Computed values

HSE06 gives lithium phosphide (Pm-3n, #223) a calculated smallest direct gap of 1.755 eV. vdW-DF predicts that aluminum arsenate (I-4, #82) has a calculated smallest direct gap of 4.841 eV. HSEsol predicts that ordered Mg0.5Zn0.5O (C2/m, #12) (at 10 GPa) has a calculated smallest direct gap of 4.526 eV. In experiments on Mg0.5Zn0.5O (alloy, P63mc), the band gap is 4.5 eV (film). GFN1-xTB (tight binding) predicts that beta-Si3N4 (P63/m) (+1% biaxial strain in the (0001) plane) has a calculated smallest direct gap of 4.963 eV. Experimentally, unstrained Si3N4 (cubic spinel, Fd-3m) has a band gap of 4.8 eV (powder, soft X-ray absorption and emission spectroscopy).